Ge2Si5C (Pm) was studied in PET-MAD-S 1.6 (machine-learned potential), where its V/N equals 18.0 Å3/atom.

Within PET-MAD-S 1.6 (machine-learned potential), Sn2HfBa3O9 (P4/mmm) (+1% uniaxial strain along [110]) is found to have a V/N of 14.3 Å3/atom.

Ti3ZrO8 (P-4m2) was studied in PET-OMat-S (machine-learned potential), where its V/N equals 12.4 Å3/atom.

Within DFT-PBE, Sn2GeSiS8 (Pmmm) is found to have a V/N of 22.1 Å3/atom.

In8Te2Se5S (Pm) was studied in PBE+D3(BJ), where its V/N equals 30.7 Å3/atom.

AlB3N4 (Imm2) (at 4.5 GPa) was studied in rev-vdW-DF2, where its V/N equals 9.1 Å3/atom.

Within MACE-MPA-0 (machine-learned potential), TaLaN2O (Fmmm) is found to have a V/N of 13.3 Å3/atom.

Within MACE-MPA-0 (machine-learned potential), KCu2VSe4 (Ama2) is found to have a V/N of 26.0 Å3/atom. Measurements on KCu2VSe4 (Ama2) find a volume of 24.37 Å³/atom (293 K, diffraction).

Within PET-OMat-S (machine-learned potential), PdPtNiFe9 (Pm) is found to have a V/N of 12.5 Å3/atom.

Within PET-OMAD-S (machine-learned potential), VTiTa2C4 (P2/m) is found to have a V/N of 10.2 Å3/atom.

Within DFT-PBEsol, Mn2Gd (F-43m) (remark: not the ground state) is found to have a V/N of 15.2 Å3/atom.

Ta2Ba2O7 (Fd-3m) was studied in revTPSS, where its V/N equals 14.8 Å3/atom.

PbAg4SrO4 (C2) (+1.5% biaxial strain in the (010) plane) was studied in DFT-PBE, where its V/N equals 19.2 Å3/atom.

Within MACE-MPA-0+D3(BJ) (machine-learned potential), Cd3SeTe2 (I-4m2) is found to have a V/N of 32.9 Å3/atom.

Within DFT-r2SCAN, MnAs (P6_3/mmc) (started as P63/mmc) (remark: doubtful) is found to have a V/N of 17.4 Å3/atom. Measurements on MnAs (Pnma) find a volume of 16.73 Å³/atom (diffraction).

K2Ge2CS (P3m1) was studied in DFT-PBE, where its V/N equals 21.6 Å3/atom.